DFT results

PBE+U gives Rb3FeO3 in No. 12 a heat of formation of -1.6 eV atom⁻¹.

MACE-MPA-0+D3(BJ) (machine-learned potential) predicts that CSiO4 in No. 5 has a heat of formation of -2.0 eV atom⁻¹.

PBE gives HfTiN in No. 31 (remark: doubtful: it includes the strain energy of another functional's geometry) a heat of formation of -1.2 eV atom⁻¹.

PBE gives InGaSbAs in No. 8 a heat of formation of -0.2 eV atom⁻¹.

PBEsol predicts that HfMn6Ge6 in No. 191 has a heat of formation of -0.4 eV atom⁻¹.

PBE gives Pb5Zr3Sn2O15 in No. 160 a heat of formation of -2.1 eV atom⁻¹.

PET-OMat-S (machine-learned potential) predicts that In2NP in No. 156 has a heat of formation of 0.1 eV atom⁻¹.

PBE predicts that AuPdZn2 in No. 225 has a heat of formation of -0.4 eV atom⁻¹.

PBE predicts that NbCr2CN2 in No. 156 has a heat of formation of -0.4 eV atom⁻¹.

LDA predicts that IrNi3Si4 in No. 6 (remark: doubtful: it includes the strain energy of another functional's geometry) has a heat of formation of -0.6 eV atom⁻¹.

SevenNet-0 (machine-learned potential) predicts that HgSO4 in No. 31 has a heat of formation of -1.0 eV atom⁻¹. As measured, it has a formation enthalpy of -707.4 kJ/mol (powder, standard thermochemical table).

SevenNet-l3i5 (machine-learned potential) gives Sc2InGaSe6 in No. 164 a heat of formation of -0.9 eV atom⁻¹.

PBE+D3 predicts that AsPF10 in No. 2 (remark: doubtful: it includes the strain energy of another functional's geometry) has a heat of formation of -2.2 eV atom⁻¹.

PBE predicts that baddeleyite-type HfO2 has a heat of formation of -3.5 eV atom⁻¹. Experimentally, it has a formation enthalpy of -1113 kJ/mol (monoclinic, 298 K).

LDA gives a 2D form of TiSSe a heat of formation of -1.3 eV atom⁻¹.

PET-MAD-S 1.6 (machine-learned potential) gives Ga2Al4NAs5 in P3m1 a heat of formation of -0.4 eV atom⁻¹.